Calculated properties

Compound & Symmetry & System & Theory & Remark & Average volume per atom [Å^3/atom] & experiment \\
\hline
Ag$_{2}$BrCl & R$\bar{3}$m & - & PET-OMat-S (machine-learned potential) & - & 23.4 & - \\
Mg2ZnGe & Cmcm & - & DFT (PBE) & - & 19.2 & - \\
Ge$_{5}$Si$_{3}$ & P$\bar{4}$3m & -1% (001) biaxial strain & DFT (PBE) & - & 22.2 & - \\
O$_{6}$SeSn$_{3}$ & P$\bar{1}$ & - & rev-vdW-DF2 & - & 16.4 & - \\
Mo3ReS5Se3 & P3m1 & +1.2% uniaxial strain along [11-20] & r2SCAN+D3(BJ) & - & 18.8 & - \\
PdCrAsO4 & C2/c & - & PBE+U & - & 17.0 & - \\
B$_{2}$Fe & P6/mmm & uniaxial [0001] strain of +2.4% & DFT (PBEsol) & - & 7.1 & unstrained B2Fe (P6/mmm): volume = 8.12 Å³/atom (diffraction) \\
CuSe$_{2}$Zn & R3m & +2% (0001) biaxial strain & PET-OMat-S (machine-learned potential) & - & 22.6 & - \\
S$_{4}$WZr & P$\bar{3}$m1 & - & GFN1-xTB (tight binding) & doubtful: it relaxed to a cell whose proportions differ from the given one's by over 8% & 19.1 & - \\
MnNaO$_{2}$ & P$\bar{1}$ & uniaxial [001] strain of +1% & PET-OMat-S (machine-learned potential) & - & 11.4 & unstrained MnNaO2 (C2/m): volume = 10.70 Å³/atom (diffraction) \\
GeBiSbTe4 & R3m & -0.8% biaxial strain in the (0001) plane & rVV10 & - & 32.4 & - \\
Pb5S3Te2 & I4/mmm & +1.5% biaxial strain in the (110) plane & LAK & - & 32.9 & - \\
B$_{2}$GaN$_{2}$P & P3m1 & - & DFT (PBEsol) & - & 9.7 & - \\
R8 Ge & - & +2.4% (0001) biaxial strain & GFN1-xTB (tight binding) & - & 23.1 & unstrained Ge (Fd-3m): volume = 22.63 Å³/atom (298 K, diffraction) \\
Ti2NbTa2C5 & R3m & -3% uniaxial strain along [0001] & DFT (PBEsol) & - & 10.4 & - \\
S$_{2}$Sn & I4/m & uniaxial [001] strain of +0.75% & DFT (PBEsol) & - & 26.6 & - \\
C$_{5}$Hf$_{2}$Mo$_{3}$ & R$\bar{3}$m & +3% (0001) biaxial strain & DFT (PBEsol) & - & 11.1 & - \\
Ta6MnCoC8 & C2/m & - & DFT (PBEsol) & - & 10.1 & - \\
Al$_{2}$InP$_{3}$ & P3m1 & - & LAK & - & 22.6 & - \\
AlInO$_{3}$ & Pm$\bar{3}$m & at p = 8 GPa & SevenNet-0 (machine-learned potential) & - & 9.9 & - \\
ZnIn & C2/m & - & DFT (PBEsol) & - & 20.1 & - \\
Ag$_{2}$AuPd$_{2}$ & Aea2 & - & PET-OMAD-S (machine-learned potential) & - & 17.6 & - \\
sphalerite-type CuF & - & - & SevenNet-l3i5 (machine-learned potential) & - & 14.0 & - \\
NbO$_{4}$V & Cmmm & +3% (010) biaxial strain & CHGNet 0.3.0 (machine-learned potential) & - & 11.9 & - \\